Computed values

With r2SCAN+rVV10, we obtain for TiBeAs (No. 129) an energy of formation of -0.45 eV/atom.
With PBE, we obtain for Sr2Mn2O5 (No. 55) a volume of 12.7 Å³/atom. When it is measured, the volume is 12.58 Å³/atom (diffraction).
Calculations on TaNb2O3 (No. 123) with r2SCAN yield a net moment of 0.00 μB/atom.
Calculations on SrI2·H2O (No. 62) with r2SCAN+rVV10 yield a volume of 22.3 Å³/atom.
Calculations on Hg4MnS5 (No. 160) with r2SCAN+rVV10 yield a net moment of 0.00 μB/atom.
With r2SCAN+rVV10, we obtain for FeAsO4 (I41md) a density of 5.54 g/cm³, an energy above competing phases of 26 meV/atom and a cohesive energy of 4.69 eV/atom. As measured, FeAsO4 (monoclinic, P21/c) has a density of 4.32 g/cm³ (single crystal, specific gravity).
Calculations on CaFe2P2 (I4/mmm) with PBEsol yield an energy of formation of -0.95 eV/atom.
Calculations on NaNiPO4·3H2O (No. 143) with r2SCAN+U+rVV10 (remark: the magnetic order is undecided) yield a largest atomic moment of 1.74 μB, a magnetisation of 0.18 T and a lead of parallel spins over the best other order of 0.0 meV per magnetic atom.
With r2SCAN+U, we obtain for CsFeTiO4 (C2) an energy of formation of -2.45 eV/atom.
Calculations on Ba2SbCl (No. 62) with r2SCAN+rVV10 yield a volume of 39.1 Å³/atom.
Calculations on NbMnBe (No. 189) with r2SCAN yield a density of 6.71 g/cm³, an energy above competing phases of -23 meV/atom, a cohesive energy of 4.64 eV/atom and a states at Fermi level of 0.38 per eV per atom.
Calculations on tricalcium magnesium disilicate (No. 15) with DD-r2SCANH yield a calculated band gap of 8.65 eV.
With PBE, we obtain for Cs3Cl4 (I4/mmm) a density of 2.58 g/cm³, an energy above competing phases of 23 meV/atom and a cohesive energy of 2.85 eV/atom.
With optB86b-vdW, we obtain for ZnThSnBr8 (No. 82) a net moment of 0.00 μB/atom.
With r2SCAN, we obtain for Pd3Sb (No. 139) a net moment of 0.00 μB/atom.
Calculations on LiMnCl3 (No. 1) with r2SCAN yield a calculated least direct gap of 3.39 eV.